Calculated properties

| Crystal | Symmetry | Functional | Result | measured |
|---|---|---|---|---|
| rock-salt YN | Fm-3m | revTPSS | lattice constant a 4.897 Å | a = 4.894 Å (powder) |
| CsCl-type CsBr | Pm-3m | r²SCAN-L | formation energy -2.0 eV per atom | formation enthalpy = -405.8 kJ/mol (298 K) |
| rock-salt CaSe | - | GGA-PBEsol | highest phonon at Γ with LO-TO splitting 260 cm⁻¹; LO phonon at Γ 260 cm⁻¹ | zone-centre LO phonon = 220 cm⁻¹ |
| AuCu3-type Pt3Lu | - | r²SCAN | formation energy -1.1 eV per atom | - |
| MoCdTeO6 | P-421m | GGA-PBEsol | formation energy -1.5 eV per atom | - |
| brannerite-type V2MgO6 | - | rev-vdW-DF2 | lattice constant a 9.363 Å; lattice constant b 3.461 Å; lattice constant c 6.773 Å; cell angle β 112.51 degrees | a = 9.296, b = 3.5, c = 6.741 Å (monoclinic brannerite-type, powder XRD, on the paper's own axes) |
| H-form P4O10 | - | r²SCAN0 | computed least direct gap 9.37 eV | - |
| tetragonal BaC2 | I4/mmm | GGA-PBE | formation energy 0.1 eV per atom | formation enthalpy = -18 kcal/mol, or -0.26 eV/atom (298 K) |
| cerussite (PbCO3) | Pnma | GGA-PBE | computed least direct gap 3.36 eV | band gap = 4.4 eV |
| skutterudite Os4LaSb12 | - | r²SCAN+D4 | volume 24 Å³ per atom | - |
| rock-salt ScN | Fm-3m | B3LYP | computed least direct gap 2.42 eV | smallest direct gap = 2.1 eV (rock-salt) |
| B1 KF | - | B3LYP | formation energy -2.9 eV per atom | formation enthalpy = -567 kJ/mol, or -2.94 eV/atom (298.15 K, National Bureau of Standards evaluated thermochemical data) |
| CeCu2Si2 | I4/mmm | RPBE | bulk modulus 104 GPa | bulk modulus = 120 GPa |
| rhombohedral Bi2Se3 | - | r²SCAN+D4 | lattice constant a 4.148 Å; lattice constant c 29.557 Å | a = 4.14, c = 28.6 Å (Sb2Te3 type) |
| chalcopyrite ZnGeAs2 | I-42d | BLYP | isotropic shear modulus 34.3 GPa; isotropic Young's modulus 83.4 GPa; isotropic Poisson's ratio 0.215; elastic constant C11 81.4 GPa; elastic constant C12 32.2 GPa; elastic constant C13 32.9 GPa | - |
| V2NaO4 | C2/c | r²SCAN+rVV10 | lattice constant a 11.631 Å; lattice constant b 5.746 Å; lattice constant c 5.048 Å; cell angle β 107.43 degrees | - |